compound, space group, system, functional, remark, calculated energy gap [eV], experiment
Cd0.629Ge0.371Te, F-43m, random alloy, HSE06 hybrid DFT, "The cell didn't keep the structure that is given, since its atoms moved up to 1.2 Å from their sites and it was strained by 14%, so its values are those of a distorted form", 1.41, -
Co0.5Zn0.5TiO3, R-3, random alloy, HSE06 hybrid DFT, -, 3.72, -
Al0.75Pd0.25F3, R-3c, random alloy, HSE06 hybrid DFT, -, 2.37, -
Sr(Bi0.75Sb0.25)2O6, "P-31m, no. 162", substitutionally disordered alloy, HSE06 hybrid DFT, -, 2.96, -
AlP0.369As0.631, F-43m, random alloy, HSE06 hybrid DFT, -, 2.11, -
La2Cu0.25Pd0.75O4, "I4/mmm, no. 139", substitutionally disordered alloy, HSE06 hybrid DFT, -, 1.56, -
Ni0.625Cu0.375WO4, "P2/c, no. 13", substitutionally disordered alloy, HSE06 hybrid DFT, -, 3.09, -
In2NpF4, "P-1, no. 2", -, r²SCAN+rVV10, -, 0.00, -
Ca0.125Sr0.875SnO3, Pnma, random alloy, HSE06 hybrid DFT, -, 3.60, -
Sc3.875As0.125C3, "I-43d, no. 220", substitutionally disordered alloy, HSE06 hybrid DFT, -, 1.10, -
Zn0.933Ca0.067Se, "F-43m, no. 216", substitutionally disordered alloy, HSE06 hybrid DFT, -, 2.45, -
Y0.25Bi0.75VO4, "I4_1/amd, no. 141", substitutionally disordered alloy, HSE06 hybrid DFT, -, 4.02, -
SnSeTe (10% Te), "Pnma, no. 62", substitutionally disordered alloy, HSE06 hybrid DFT, -, 1.03, "undoped SnSe0.9Te0.1 (alloy, Pnma): band gap 0.76 eV (95% dense, UV-Vis-NIR reflectance)"
W(S0.936O0.064)2, "R3m, no. 160", substitutionally disordered alloy, HSE06 hybrid DFT, -, 1.66, -
Cu1.5Ag1.5PSe4, "Pmn2_1, no. 31", substitutionally disordered alloy, HSE06 hybrid DFT, -, 1.16, -
ZnO0.979Te0.021, "P6_3mc, no. 186", substitutionally disordered alloy, HSE06 hybrid DFT, -, 1.82, -
Si2.875Fe0.125N4, "P6_3/m, no. 176", substitutionally disordered alloy, HSE06 hybrid DFT, -, 0.84, -
Ba2Y0.25Tm0.75RuO6, "Fm-3m, no. 225", substitutionally disordered alloy, HSE06 hybrid DFT, 4f levels left out, 2.17, -
GdNi0.25Fe0.75O3, "Pnma, no. 62", substitutionally disordered alloy, HSE06 hybrid DFT, -, 1.35, -
Gd2Sn1.5Ru0.5O7, "Fd-3m, no. 227", substitutionally disordered alloy, HSE06 hybrid DFT, -, 2.19, -
MgZnTe (62.2% Mg), "F-43m, no. 216", substitutionally disordered alloy, HSE06 hybrid DFT, -, 2.81, -
Ga0.867As0.133P, "F-43m, no. 216", substitutionally disordered alloy, HSE06 hybrid DFT, "The cell didn't keep the structure that is given, since it was strained by 5%, so its values are those of a distorted form", 0.92, -
Hf(S0.936O0.064)2, "P-3m1, no. 164", substitutionally disordered alloy, HSE06 hybrid DFT, -, 2.01, -
Zn0.625Mg0.375TiO3, "R-3, no. 148", substitutionally disordered alloy, HSE06 hybrid DFT, -, 4.87, -
BaMgF4, "Cmc2_1, no. 36", -, r2SCAN meta-GGA, -, 8.00, optical gap 9.5 eV (absorption onset from transmission and excitation spectra)
Cd0.625Sn0.375Se, P63mc, random alloy, HSE06 hybrid DFT, "The cell didn't keep the structure that is given, since its atoms moved up to 2.0 Å from their sites and it was strained by 6%, so its values are those of a distorted form", 1.53, -
(Ag0.125Cu0.875)2CdSiS4, "Pmn2_1, no. 31", substitutionally disordered alloy, HSE06 hybrid DFT, -, 2.29, -
PuVBr6, "C2/m, no. 12", -, r²SCAN+U+rVV10, -, 0.00, -
CaSrO (49.2% Ca), "Fm-3m, no. 225", substitutionally disordered alloy, HSE06 hybrid DFT, -, 4.99, -
IrPSeS3, C2/m, -, r²SCAN+rVV10, -, 1.54, -
RuSiGe (10.9% Ge), "P2_13, no. 198", substitutionally disordered alloy, HSE06 hybrid DFT, -, 0.72, -
CuGaTeS, "I-42d, no. 122", substitutionally disordered alloy, HSE06 hybrid DFT, -, 1.29, -